Calculated properties

Au3HfNaTe4 (P-43m) by r²SCAN => average electron effective mass 0.14 mₑ
Al2CuV (P4/mmm) by PET-OMAD-S (machine-learned potential) => VRH shear modulus G 83.93 GPa, modulus of elasticity (Hill average) 207.1 GPa, elastic tensor component C11 223.9 GPa, elastic tensor component C12 92.09 GPa, elastic tensor component C13 79.42 GPa, elastic tensor component C33 218.8 GPa
C2Hf4PZn (P-6m2) by HSE => DOS near E_F (about ±0.2 eV) 0.347 states/eV per atom
GeNbTa (I4mm) by r²SCAN => calculated electronic band gap 0.00 eV
InN, +3.6% shear strain between [1-100] and [11-20] by r²SCAN => average distance from each atom to its closest neighbor 2.161 Å, d_min(N–first shell) 2.161 Å, maximum first-shell bond length around nitrogen 2.173 Å
Cu2LiS4V (P-42m) by GGA-PBEsol (remark: doubtful) => mean high-frequency relative permittivity 5.726, long-wavelength index of refraction (isotropic average) 2.393
BiF12MgSb (P1), +3% biaxial strain in the (001) plane by r²SCAN+D3(BJ) => mean atomic volume 13.8 A^3/atom
SrZn2SnGe (I4mm), on the lattice of SrZn2GaGe by HISS => calculated electronic band gap 0.00 eV
In2Pd (I4/mcm) by WC => DOS near E_F (about ±0.4 eV) 0.391 states/eV per atom
YV2Ge2 (I4/mmm) by GGA-PBEsol => ρλ along the c-axis 34.59 10⁻¹⁶ Ω m², Poisson's ratio from the Hill-averaged bulk and shear moduli 0.320
Fe2Ga (I4/mcm) by HSE => mean atomic volume 13.8 A^3/atom
Na3S4Sb (I-43m) by GGA-PBEsol => mean atomic volume 22.4 A^3/atom [observed: Na3S4Sb (P-421c): volume 23.39 Å³/atom (diffraction)]
ordered Sn0.5Si1.5GeN4 (Pm) by LDA => calculated electronic band gap 3.11 eV
CdZn4Se4Te (R3m), +0.8% biaxial strain in the (11-20) plane by Stillinger-Weber (force field) => mean atomic volume 25.0 A^3/atom
AsBr2ISr3 (P4/mmm) by GGA-PBEsol (remark: without LO-TO splitting) => highest phonon wavenumber at q = 0 (without LO–TO splitting) 158 cm⁻¹
BiCl3FRb (Cm) by HSE => mean atomic volume 31.7 A^3/atom